Calculated properties

We ran optPBE-vdW on Hf2RhNi3Al2 (space group #156) (remark: doubtful: it includes the strain energy of another functional's geometry) and found that its formation enthalpy is -0.70 eV per atom.
We ran PBEsol+SOC on CoNi5 (space group P-62m) and found that its electronic density of states near the Fermi level (within about 0.2 eV) is 1.529 states/eV per atom, its highest spin moment of any atom is 1.770 μB and its largest single-atom μ_orb (magnitude) is 0.072 μB.
We ran PBEsol+SOC on Sr2CrTaO6 (space group #127) (remark: not the ground state; doubtful: it includes the strain energy of another functional's geometry) and found that its energy relative to the I4/m ordering is 34.23 meV atom⁻¹.
We ran DFT-LDA on InPd4NiSn2 (space group #38) (remark: doubtful: it includes the strain energy of another functional's geometry) and found that its formation enthalpy is -0.39 eV per atom.
In experiments on Ti3Al (P63/mmc), the volume is 16.72 Å³/atom (300 K, diffraction). We ran N12 on Ti3Al (space group P63/mmc) and found that its V/N is 16.2 Å³ per atom.
When TiCo2CuAl2 (space group Amm2) is calculated with PET-OMat-S (machine-learned potential), the G_Hill is 54.32 GPa, the E_VRH is 144.8 GPa, the Poisson's ratio (Voigt–Reuss–Hill average) is 0.333, the vL (polycrystal) is 5.918 km s⁻¹, the transverse wave speed cT in a polycrystalline solid is 2.963 km s⁻¹ and the Debye temperature (elastic) is 424.5 K.
We ran GGA-PBEsol on MgZrO3 (space group R-3c) and found that its V/N is 12.0 Å³ per atom.
We ran GGA-PBEsol on Ge5Se7 (space group C2/m) (on the lattice of Sn5Se7) (remark: doubtful: the average over energy may be far from the value at the Fermi level itself, and can even change the other way) and found that its electronic density of states near the Fermi level (within about 0.4 eV) is 0.384 states/eV per atom.
When NaMg2InSe4 (space group #40) is calculated with PET-MAD-S 1.6+D3(BJ) (machine-learned potential), the transverse wave speed cT in a polycrystalline solid is 1.806 km s⁻¹ and the Debye temperature (elastic) is 200.1 K.
We ran rev-vdW-DF2 on CaSbTe3 (space group #148) and found that its formation enthalpy is -0.54 eV per atom.
We ran PET-OMat-S (machine-learned potential) on Mo4Ru2NiAl9 (space group #99) and found that its V/N is 14.8 Å³ per atom.
We ran GGA-PBEsol on Ta2Nb4FeIr (space group #6) and found that its V/N is 16.3 Å³ per atom.
When TaMo3S7Se (space group #156) is calculated with HSE06+D3(BJ), the formation enthalpy is -1.07 eV per atom.
We ran rev-vdW-DF2 on TaIr3O8 (space group #148) and found that its formation enthalpy is -1.41 eV per atom.
When NbNi2Al5 (space group #139) is calculated with MACE-MPA-0 (machine-learned potential), the C44 is 110.5 GPa, the Poisson's ratio (Voigt–Reuss–Hill average) is 0.243, the vL (polycrystal) is 7.270 km s⁻¹, the transverse wave speed cT in a polycrystalline solid is 4.237 km s⁻¹ and the Debye temperature (elastic) is 582.8 K.
When Nb7Mo (space group P4/mmm) (-1.5% biaxial strain in the (110) plane) is calculated with PET-MAD-S 1.6 (machine-learned potential), the V/N is 17.7 Å³ per atom.
When In2Al5As4P3 (space group #160) is calculated with r²SCAN, the V/N is 23.3 Å³ per atom.
We ran LAK on Ta3NbRu3Co (space group #38) (sheared by +4.5% between the [100] and [001] axes) and found that its computed band gap is 0.00 eV.
We ran mTASK on InAsS3Se (space group #1) and found that its electron effective mass is 1.14 m_0.
We ran r²SCAN on Zr2TiBi (space group #63) (uniaxial strain ε = -2.25% along [001]) and found that its computed band gap is 0.00 eV.
We ran PET-OMat-S (machine-learned potential) on DyMnSb2 (space group P4/nmm) and found that its bulk modulus B is 49 GPa.
We ran GGA-PBEsol on Ti5TeS3 (space group #8) and found that its computed band gap is 0.00 eV.
When PtPd2Te3Se3 (space group #146) is calculated with r2SCAN+rVV10, the V/N is 22.3 Å³ per atom.
We ran HSE on Cs8SeSTe2 (space group #10) and found that its electron effective mass is 0.34 m_0.
We ran HISS on ZnSnSb2 (space group I-42d) (+0.8% uniaxial strain along [110]) and found that its V/N is 31.2 Å³ per atom.
When VFeCoPd (space group #47) is calculated with DFT-LDA (remark: doubtful), the electronic density of states near the Fermi level (within about 0.2 eV) is 0.654 states/eV per atom, the mean Fermi velocity ⟨vF⟩ is 2.853 10⁵ m/s, the spin polarization P close to the Fermi level is -52.16 % and the highest spin moment of any atom is 1.876 μB.
When Pb2SnS2Te (space group #164) is calculated with TPSS (remark: doubtful: it includes the strain energy of another functional's geometry), the formation enthalpy is -0.46 eV per atom.
When Sb2Se2Te (space group #166) (uniaxial strain ε = -1% along [0001]) is calculated with HSE06+D3, the average strain perpendicular to the loading direction is 0.153 %.
We ran HSE06+D3(BJ) on C6F8O4 (space group #2) (under 6 GPa pressure) and found that its V/N is 9.7 Å³ per atom.
We ran rVV10 on C12H12N2Te2 (space group #2) (under 8 GPa pressure) and found that its reciprocal of the direction-averaged inverse hole effective mass is 0.683 m_0.
We ran HSE on Zr3TiO8 (space group #215) (under 5 GPa pressure) and found that its unit cell dimension a is 5.028 Å, its calculated density is 5.871 g cm⁻³, its ⟨dNN⟩ is 1.985 Å, its smallest first-neighbour distance of oxygen is 1.846 Å, its distance from O to its farthest first-shell neighbor is 2.084 Å and its volumetric strain is -2.041 %.
We ran HSE on MgRuIn (space group #38) (-3.6% isotropic strain within the (001) plane) and found that its V/N is 16.1 Å³ per atom.